Simulation summary

Calculations on Rb2CaMgF6 (Fm-3m) with DFT (LDA) yield a mean high-frequency relative permittivity of 2.228, a n_avg (long-wavelength limit, mean over directions) of 1.492 and a ne − no of 0.000.
Calculations on Ti5S4 (I4/m) with PET-OMat-S (machine-learned potential) yield a bulk modulus of 98 GPa.
With DFT-PBEsol, we obtain for Cs2Y2MgZnSe6 (Amm2) a mean high-frequency relative permittivity of 5.426 and a n_avg (long-wavelength limit, mean over directions) of 2.329.
With DFT-PBEsol, we obtain for MgZnO2 (Cmmm) (-0.5% biaxial strain in the (001) plane) an energy relative to the unstrained structure of 0.384 meV per atom and a mean in-plane normal stress in the tension-positive convention of -0.612 GPa.
Calculations on Ba2Cd6BiSb (Amm2) (on the lattice of Ba2In6BiSb) with hybrid DFT (HSE06) yield a calculated band-gap energy of 0.00 eV.
With DFT-PBEsol, we obtain for Ir2CuGa (Fm-3m) a V/N of 13.2 Å³ per atom.
With MACE-MPA-0 (machine-learned potential), we obtain for InAlBP3 (P3m1) a lowest optical-branch frequency at the BZ center (negative for an imaginary mode) of 61.34 cm^-1.
Calculations on CsNaAuBi (Ama2) with DFT (LDA) yield a formation energy of -0.34 eV per atom.
With PBEsol+DMFT, we obtain for B2 iron monosilicide (at 9 GPa) a largest paramagnetic-state d-shell local moment at long times of 0.085 μ_B, a largest instantaneous d-shell magnetic moment of 1.535 μ_B and a quasiparticle mass renormalisation of 1.286.
With PET-MAD-S 1.6 (machine-learned potential), we obtain for Ca2GaSi (Amm2) a formation energy of -0.59 eV per atom.
With hybrid DFT (HSE06), we obtain for LuTaSe4 (P2/c) a lowest optical-branch frequency at the BZ center (negative for an imaginary mode) of 50.03 cm^-1.
Calculations on LaNiAl4Ge2 (R-3m) (+1% biaxial strain in the (0001) plane) with MACE-MPA-0 (machine-learned potential) yield a V/N of 20.0 Å³ per atom.
Calculations on Nb4VCrC2N4 (Cm) (+1.5% biaxial strain in the (100) plane) with PBEsol+DMFT yield a largest paramagnetic-state d-shell local moment at long times of 0.253 μ_B, a largest instantaneous d-shell magnetic moment of 1.891 μ_B and a quasiparticle mass renormalisation of 1.190.
With DFT (r2SCAN), we obtain for Nb3C2 (R-3c) a formation energy of -0.66 eV per atom.
With hybrid DFT (HSE06), we obtain for CsRbAgSb (Ama2) (+3% biaxial strain in the (001) plane) a calculated band-gap energy of 1.59 eV.
With DFT (r2SCAN), we obtain for Ti2AlN (P6_3/mmc) (remark: without LO-TO splitting) a top zone-centre optical mode of 600 cm^-1.
With MACE-MPA-0 (machine-learned potential), we obtain for Pd2AuCu3 (P4/mmm) a V/N of 14.2 Å³ per atom.
With DFT-PBEsol, we obtain for RbPbIrH6 (P3m1) a ΘD (elastic) of 170.4 K.
Calculations on half-Heusler ScAuSn (at 8 GPa) with HSEsol yield a calculated minimum direct energy gap of 1.919 eV.
Calculations on NbCo5 (F-43m) (at 6 GPa) with r2SCAN+rVV10 yield a DOS within ~0.2 eV of EF of 1.154 states/eV per atom, a spin polarization P close to the Fermi level of -59.54 % and a maximum local spin moment of 1.738 μ_B.
With SevenNet-0 (machine-learned potential), we obtain for RhAl3 (Cmcm) a lowest optical-branch frequency at the BZ center (negative for an imaginary mode) of 49.00 cm^-1.
Calculations on IrPt3Sn8 (Pm-3m) with DFT-PBEsol yield a formation energy of -0.45 eV per atom.
Calculations on ZrHfAg (P4/nmm) (on the lattice of ZrTaAg) with MS2 yield a calculated band-gap energy of 0.00 eV.
With DFT-PBEsol, we obtain for lanthanum orthoantimonate (LaSbO4) (I4_1/a) a lowest optical-branch frequency at the BZ center (negative for an imaginary mode) of 75.91 cm^-1, a mean high-frequency relative permittivity of 4.509, a n_avg (long-wavelength limit, mean over directions) of 2.123 and a ne − no of -0.018.
Calculations on HfPtSn2S8 (C2/m) with MACE-MPA-0 (machine-learned potential) (remark: without LO-TO splitting) yield a top zone-centre optical mode of 322 cm^-1.
With r2SCAN+D3(BJ), we obtain for Sc2BiAsO6 (R3m) a me* of 0.68 m_0.
As measured, Pt3Ag (Pm-3m) has a volume of 14.83 Å³/atom (diffraction). Calculations on Pt3Ag (C2/m) with EAM (force field) yield a V/N of 15.3 Å³ per atom.
With DFT-PBEsol, we obtain for Mg3La (I4/mmm) a ρ(300 K) of 52.5 uOhm cm.
With vdW-DF-cx, we obtain for PdPtSi2 (Pmn21) (on the lattice of CoPtSi2) a DOS within ~0.2 eV of EF of 0.252 states/eV per atom.
In experiments on unstrained La2CuO4 (Cmce), the density is 7.03 g/cm³ (single crystal, annealed in N2). In experiments on unstrained La2CuO4 (K2NiF4 type, I4/mmm), a = 3.77, c = 13.25 Å. With DFT (r2SCAN), we obtain for T′-La2CuO4 (I4/mmm) (+1% biaxial strain in the (110) plane) an a-axis lattice constant of 4.001 angstrom, a c-axis length of 12.75 angstrom, a crystallographic density Dx of 6.596 g/cm3, a nearest-neighbor distance averaged over all atoms of 2.218 angstrom, a min. Cu–1NN distance of 2.001 angstrom and a longest Cu bond length in the first coordination shell of 2.001 angstrom.
Calculations on MoIr3 (P6_3/mmc) (-0.75% biaxial strain in the (0001) plane) with DFT (r2SCAN) yield a DOS within ~0.2 eV of EF of 0.561 states/eV per atom, an energy relative to the unstrained structure of 3.752 meV per atom and a mean in-plane normal stress in the tension-positive convention of -5.723 GPa.
With DFT (r2SCAN), we obtain for Ti2ZrMoN4 (P-6m2) a formation energy of -1.31 eV per atom.